monoclinic Nb5 Ru4 Ta1 (space group C2/m) by r2SCAN (remark: metallic, and in good metals electrons carry most of the heat) → bulk over shear modulus 2.84, longitudinal sound speed 5.70 km/s, transverse sound speed 2.79 km/s, mean sound speed 3.14 km/s, Debye temperature 370 K, minimum lattice thermal conductivity 0.99 W/(m K)
hexagonal Bi3 Br1 La5 (space group P63/mcm) by r2SCAN+rVV10 (remark: metallic, and in good metals electrons carry most of the heat) → bulk over shear modulus 1.69, longitudinal sound speed 3.55 km/s, transverse sound speed 2.04 km/s, mean sound speed 2.27 km/s, Debye temperature 214 K, minimum lattice thermal conductivity 0.43 W/(m K)
monoclinic As1 P1 (space group C2/m) by r2SCAN+rVV10 → bulk over shear modulus 1.23, longitudinal sound speed 3.92 km/s, transverse sound speed 2.45 km/s, mean sound speed 2.70 km/s, Debye temperature 280 K, minimum lattice thermal conductivity 0.60 W/(m K)
VMnPd4 (space group Pmmm) by r2SCAN (remark: metallic, and in good metals electrons carry most of the heat) → bulk over shear modulus 2.56, longitudinal sound speed 4.96 km/s, transverse sound speed 2.51 km/s, mean sound speed 2.82 km/s, Debye temperature 343 K, minimum lattice thermal conductivity 0.93 W/(m K)
orthorhombic Ca2 Sc1 Zn3 (space group Cmmm) by r2SCAN (remark: metallic, and in good metals electrons carry most of the heat) → bulk over shear modulus 1.57, longitudinal sound speed 4.68 km/s, transverse sound speed 2.75 km/s, mean sound speed 3.05 km/s, Debye temperature 323 K, minimum lattice thermal conductivity 0.72 W/(m K)
BaCeO3 (space group Imma) by r2SCAN → bulk over shear modulus 2.45, longitudinal sound speed 5.41 km/s, transverse sound speed 2.78 km/s, mean sound speed 3.11 km/s, Debye temperature 359 K, minimum lattice thermal conductivity 0.92 W/(m K) [observed: BaCeO3 (Pnma): Debye temperature = 365 K (polycrystal, calorimetric, adiabatic calorimetry)]
cubic N1 Nb3 Zn2 (space group P4132) by r2SCAN (remark: metallic, and in good metals electrons carry most of the heat) → bulk over shear modulus 1.68, longitudinal sound speed 6.64 km/s, transverse sound speed 3.83 km/s, mean sound speed 4.25 km/s, Debye temperature 523 K, minimum lattice thermal conductivity 1.4 W/(m K)
tetragonal Co1 Ni1 Ti6 (space group I4/mmm) by r2SCAN (remark: metallic, and in good metals electrons carry most of the heat) → bulk over shear modulus 2.10, longitudinal sound speed 6.12 km/s, transverse sound speed 3.30 km/s, mean sound speed 3.69 km/s, Debye temperature 443 K, minimum lattice thermal conductivity 1.2 W/(m K)
orthorhombic Ba3 Bi4 Li4 (space group Immm) by r2SCAN+rVV10 (remark: metallic, and in good metals electrons carry most of the heat) → bulk over shear modulus 1.32, longitudinal sound speed 3.14 km/s, transverse sound speed 1.93 km/s, mean sound speed 2.13 km/s, Debye temperature 204 K, minimum lattice thermal conductivity 0.40 W/(m K)
triclinic Mn1 O5 Si1 Zn1 (space group P-1) by r2SCAN+U → bulk over shear modulus 2.13, longitudinal sound speed 6.93 km/s, transverse sound speed 3.73 km/s, mean sound speed 4.16 km/s, Debye temperature 569 K, minimum lattice thermal conductivity 1.7 W/(m K)
monoclinic C1 N2 Y6 (space group C2/m) by r2SCAN+rVV10 (remark: metallic, and in good metals electrons carry most of the heat) → bulk over shear modulus 2.10, longitudinal sound speed 5.09 km/s, transverse sound speed 2.75 km/s, mean sound speed 3.07 km/s, Debye temperature 328 K, minimum lattice thermal conductivity 0.76 W/(m K)
tetragonal C1 Co2 Fe1 In1 (space group P4/mmm) by r2SCAN (remark: metallic, and in good metals electrons carry most of the heat) → bulk over shear modulus 2.13, longitudinal sound speed 5.96 km/s, transverse sound speed 3.20 km/s, mean sound speed 3.58 km/s, Debye temperature 472 K, minimum lattice thermal conductivity 1.4 W/(m K)
triclinic F8 Mo1 Sn2 (space group P-1) by r2SCAN+U+rVV10 → bulk over shear modulus 1.66, longitudinal sound speed 2.93 km/s, transverse sound speed 1.70 km/s, mean sound speed 1.88 km/s, Debye temperature 226 K, minimum lattice thermal conductivity 0.57 W/(m K)
orthorhombic Al2 Pt3 Ti1 (space group Pmmm) by r2SCAN (remark: metallic, and in good metals electrons carry most of the heat) → bulk over shear modulus 2.53, longitudinal sound speed 4.93 km/s, transverse sound speed 2.51 km/s, mean sound speed 2.81 km/s, Debye temperature 341 K, minimum lattice thermal conductivity 0.92 W/(m K)
orthorhombic Ba2 In1 S5 Sc1 (space group Cmc21) by r2SCAN+rVV10 → bulk over shear modulus 1.73, longitudinal sound speed 4.44 km/s, transverse sound speed 2.53 km/s, mean sound speed 2.81 km/s, Debye temperature 284 K, minimum lattice thermal conductivity 0.61 W/(m K)
monoclinic Ba2(ClO2)4·7H2O (space group C2/c) by r2SCAN+rVV10 → bulk over shear modulus 2.04, longitudinal sound speed 4.23 km/s, transverse sound speed 2.30 km/s, mean sound speed 2.57 km/s, Debye temperature 345 K, minimum lattice thermal conductivity 1.0 W/(m K)
FePt4 (space group C2) by r2SCAN (remark: metallic, and in good metals electrons carry most of the heat) → bulk over shear modulus 3.38, longitudinal sound speed 4.29 km/s, transverse sound speed 1.98 km/s, mean sound speed 2.23 km/s, Debye temperature 269 K, minimum lattice thermal conductivity 0.76 W/(m K)
Si by r2SCAN → bulk over shear modulus 1.41, longitudinal sound speed 9.02 km/s, transverse sound speed 5.45 km/s, mean sound speed 6.02 km/s, Debye temperature 658 K, minimum lattice thermal conductivity 1.5 W/(m K) [observed: longitudinal speed of sound = 8.95 km/s (298 K, isotropic average from elastic moduli), transverse speed of sound = 5.3 km/s (cubic), Debye temperature = 640 K (diamond, 300 K)]
trigonal C1 Hf6 N2 (space group P-31m) by r2SCAN (remark: metallic, and in good metals electrons carry most of the heat) → bulk over shear modulus 2.35, longitudinal sound speed 4.56 km/s, transverse sound speed 2.38 km/s, mean sound speed 2.66 km/s, Debye temperature 316 K, minimum lattice thermal conductivity 0.82 W/(m K)
BaPdIn2 (space group Cmcm) by r2SCAN (remark: metallic, and in good metals electrons carry most of the heat) → bulk over shear modulus 2.08, longitudinal sound speed 3.20 km/s, transverse sound speed 1.73 km/s, mean sound speed 1.93 km/s, Debye temperature 191 K, minimum lattice thermal conductivity 0.41 W/(m K)
orthorhombic Be1 F4 H5 Li1 N2 (space group Pna21) by r2SCAN → bulk over shear modulus 2.18, longitudinal sound speed 5.61 km/s, transverse sound speed 2.99 km/s, mean sound speed 3.35 km/s, Debye temperature 491 K, minimum lattice thermal conductivity 1.6 W/(m K)
cubic Ba2BiTaO6 (space group Fm-3m) by r2SCAN → bulk over shear modulus 2.27, longitudinal sound speed 5.30 km/s, transverse sound speed 2.79 km/s, mean sound speed 3.12 km/s, Debye temperature 370 K, minimum lattice thermal conductivity 0.96 W/(m K)
MgNiF5 (space group P21/c) by r2SCAN+U → bulk over shear modulus 1.64, longitudinal sound speed 5.90 km/s, transverse sound speed 3.43 km/s, mean sound speed 3.80 km/s, Debye temperature 506 K, minimum lattice thermal conductivity 1.4 W/(m K)
tetragonal Ba5 Mn4 Nd8 O21 (space group I4/m) by r2SCAN+U → bulk over shear modulus 2.16, longitudinal sound speed 5.30 km/s, transverse sound speed 2.83 km/s, mean sound speed 3.17 km/s, Debye temperature 375 K, minimum lattice thermal conductivity 0.97 W/(m K)